[LDA] ordered VS0.5Se1.5 (Pmn21), constrained to the Sn2SSe3 lattice: density of states within about 0.4 eV of the Fermi level = 0.897 states/eV per atom, spin polarisation near the Fermi level = 65.31 %, largest spin moment on one atom = 1.355 μB
[PBEsol] TaCo2 (Cmmm): volume = 12.3 Å³ per atom [observed: TaCo2 (Fd-3m): volume 12.59 Å³/atom (diffraction)]
[LDA] NiCo3 (P4/mmm) (remark: doubtful: it includes the strain energy of another functional's geometry): energy of formation = 0.15 eV per atom
[MACE-MPA-0+D3(BJ) (machine-learned potential)] ordered SnTe0.25S1.75 (P3m1) (remark: without LO-TO splitting): top optical phonon = 310 cm⁻¹
[r²SCAN] NbW3Mo (Fmm2), uniaxially strained by +1% along [010]: lattice constant a = 3.177 Å, lattice constant b = 4.553 Å, lattice constant c = 22.54 Å, density = 15.08 g/cm³, mean distance to the nearest neighbour = 2.731 Å, shortest distance from Mo to its first shell of neighbours = 2.716 Å
[PET-OMat-S (machine-learned potential)] Pu2C3-type Y2C3, uniaxially strained by +1.6% along [001]: volume = 14.1 Å³ per atom
[r²SCAN] BaVMnP2 (I-4m2) (remark: doubtful): density of states within about 0.4 eV of the Fermi level = 0.335 states/eV per atom, spin polarisation near the Fermi level = -72.72 %, largest spin moment on one atom = 3.671 μB
[r2SCAN+SOC] CoNi5 (C2/m): net moment = 0.89 μB per atom